Computed values

- tetragonal PtNi3 (space group I4/mmm): DFT-PBEsol density of electronic states g(E) within roughly 0.4 eV on either side of the Fermi level 1.475 states/eV per atom, spin polarisation in the vicinity of the Fermi level -53.17 %, largest single-site spin moment (m_max) 0.732 μ_B
- orthorhombic TaPd2 (space group Immm), substitutional silicon impurity at the palladium site (Si_Pd), 1 of 18 replaced: DFT-PBEsol ΔE_sub 0.1 eV
- TiWMoAl (space group F-43m), neutral Ti-on-Al antisite, 32-atom cell: DFT (r2SCAN) density of electronic states g(E) within roughly 0.4 eV on either side of the Fermi level 0.746 states/eV per atom
- orthorhombic InMnF3 (space group Ama2), (1 0 0) face, d_slab = 8.1 Å: HISS (remark: not the ground state) magnetic moment per atom 1.0 μ_B/atom
- rhombohedral Mg4Rh2AuCu (space group R-3m), neutral rhodium on the copper site (Rh_Cu), 32-atom host supercell, chemical potentials taken from the elemental phases: DFT-PBEsol formation energy -1.0 eV
- tetragonal La2Cu3Ga4Al (space group P-4m2), neutral copper vacancy (V_Cu) (4-fold site), 30-atom supercell: HSEsol density of electronic states g(E) within roughly 0.4 eV on either side of the Fermi level 0.387 states/eV per atom
- Mn2AlSi (space group P4/mmm): hybrid DFT (HSE06) density of electronic states g(E) within roughly 0.2 eV on either side of the Fermi level 0.312 states/eV per atom, spin polarisation in the vicinity of the Fermi level -79.43 %, largest single-site spin moment (m_max) 1.559 μ_B
- AuInSb (space group P3m1): DFT (LDA) (remark: doubtful: it includes the strain energy of another functional's geometry) ΔEf 0.0 eV/atom
- monoclinic CaAg6Al6 (space group C2/m), neutral silver vacancy (V_Ag) (site 2 of 3), 26-atom supercell: r²SCAN+SOC density of electronic states g(E) within roughly 0.4 eV on either side of the Fermi level 0.281 states/eV per atom
- orthorhombic Rb2CdFCl3 (space group Immm), (1 0 0) face, d_slab = 11.1 Å: DFT-PBEsol calculated lowest direct bandgap 3.661 eV
- Ga2AlAs3 (space group Cc): MACE-MPA-0 (machine-learned potential) isotropic shear modulus μ (Hill approximation) 32.87 GPa, isotropic Young's modulus in the Voigt–Reuss–Hill (VRH) scheme 85.60 GPa, ν (Hill average) 0.302, empirically estimated Vickers hardness 4.964 GPa, aggregate compressional wave velocity VP 5.031 km s⁻¹, polycrystalline transverse sound velocity 2.680 km s⁻¹
- palmierite-type strontium orthovanadate: AM05 calculated largest Eg near the Fermi energy 3.649 eV, calculated electronic gap between occupied and empty levels 3.649 eV; vs observed: optical gap 3.75 eV (powder, diffuse reflectance edge)
- monoclinic ordered Sc0.875Al0.125N (space group P2/m), substitutional oxygen impurity at the nitrogen site (O_N) (site 3 of 4), 1 of 16 replaced: DFT (r2SCAN) lattice constant a 5.463 Å, b-axis lattice constant 3.132 Å, lattice constant c 10.42 Å, ⟨d⟩ from the doped site to its 6 NNs 2.267 Å, relative change in mean atomic volume -0.233 %
- T′-phase lanthanum copper oxide, substitutional magnesium impurity at the copper site (Mg_Cu), 1 of 5 replaced: hybrid DFT (HSE06) ΔE_sub -3.7 eV
- trigonal RbFeO6I (space group P312), (11-20) face, d_slab = 5.0 Å: hybrid DFT (HSE06) ionization potential 8.1 eV
- tetragonal magnesium germanium diphosphide (space group P-4m2), neutral phosphorus vacancy (V_P), 32-atom host supercell, chemical potentials taken from the elemental phases: hybrid DFT (HSE06) (remark: doubtful: it includes the strain energy of another functional's geometry) formation energy 2.0 eV
- 1T-hafnium(IV) selenide: N12 calculated energy band gap 0.5 eV; vs observed: band gap 1.1 eV
- rhombohedral Co2Al3 (space group R-3m), (10-11) face, d_slab = 9.4 Å: DFT-PBEsol surface energy per unit area 1.7 J/m2
- hexagonal DyCuSn (space group P63mc): DFT-PBEsol magnetic moment per atom 1.6 μ_B/atom
- CsCl-type YAl: vdW-DF3-opt1 calculated energy band gap 0.0 eV
- epsilon-Fe5Al8, substitutional osmium impurity at the iron site (Os_Fe) (13-fold site), 1 of 10 replaced: hybrid DFT (HSE06) density of electronic states g(E) within roughly 0.4 eV on either side of the Fermi level 0.281 states/eV per atom, spin polarisation in the vicinity of the Fermi level -4.66 %, largest single-site spin moment (m_max) 2.832 μ_B
- orthorhombic Y3C (space group Immm), (0 1 0) face, d_slab = 9.9 Å: r²SCAN+SOC density of electronic states g(E) within roughly 0.2 eV on either side of the Fermi level 0.861 states/eV per atom
- L12 Pt3Ag (space group Pm-3m), substitutional palladium impurity at the platinum site (Pd_Pt), 1 of 24 replaced: DFT-PBEsol ΔE_sub -0.1 eV
- In3GaN2As2 (space group Amm2): DFT-PBEsol density of electronic states g(E) within roughly 0.4 eV on either side of the Fermi level 0.180 states/eV per atom